Task: estimate the PBEsol result for half-Heusler PbNiTi (remark: doubtful).
Answer: total (electronic + ionic) dielectric constant 33

Task: estimate the PBEsol result for InB$_4$N$_3$P$_2$ (No. 160).
Answer: mean atomic volume 10 Å3/atom

Task: estimate the PBEsol+D3(BJ) result for ordered BeSiP$_{1.5}$As$_{0.5}$ (No. 42) (P1 order with 67% unlike pairs) (remark: doubtful: it includes the strain energy of another functional's geometry).
Answer: energy relative to the ordered C2 structure 8.608 meV/atom

Q: What does HSE06 give for CrTiF5 (Immm)?
A: The magnetic moment is 0.7 μB/atom.
Measurements on CrTiF5 (C2/c) find a saturation moment per atom of 0.254 μB.

Q: What does PET-OMat-S+D3(BJ) (machine-learned potential) give for Bi$_5$SbS$_4$Te$_5$ (No. 156) (+2% biaxial strain in the (0001) plane)?
A: The mean atomic volume is 30 Å3/atom.

Task: estimate the PET-OMat-S (machine-learned potential) result for Al$_2$PtCo$_3$Ir$_2$ (No. 47) (+0.5% biaxial strain in the (001) plane).
Answer: E(ε) − E(0) 0.443 meV/atom and mean in-plane normal stress in the tension-positive convention 1.074 GPa

Task: estimate the TM result for Al$_3$Pt (No. 194) (remark: doubtful).
Answer: average DOS within approximately ±0.2 eV of the Fermi level 0.419 states/eV per atom

Q: What does AM05 give for GaLiS$_2$ (No. 38) (remark: doubtful: it includes the strain energy of another functional's geometry)?
A: The energy relative to the ordered I$\bar{4}$2d structure is 132.7 meV/atom.

Task: estimate the BLYP result for Na2Fe2OSe2 (I4/mmm) (spins 90° spiral).
Answer: average DOS within approximately ±0.4 eV of the Fermi level 0.477 states/eV per atom, maximum site-projected spin moment 3.450 Bohr magnetons and energy relative to the FM-initialized state -3.630 meV per Fe atom
Experiment gives Na2Fe2OSe2 (I4/mmm) an ordered moment of 3 μB (powder, for Fe, 57Fe Mössbauer hyperfine field extrapolated to 0 K).

Task: estimate the HSE06 result for W$_2$Ca$_6$N$_6$O (No. 148).
Answer: theoretical minimum vertical band gap 2.499 eV and median optical transition energy 6.335 eV

Task: estimate the HSE06+D3 result for C$_6$H$_2$B$_2$Cl$_2$O$_4$ (No. 2) (at 2 GPa) (remark: doubtful).
Answer: m$_h$* (harmonic average over directions) 1.565 m_0

Task: estimate the HSE06 result for ThNa$_2$P$_2$ (No. 164).
Answer: effective mass of electrons 0.58 m_0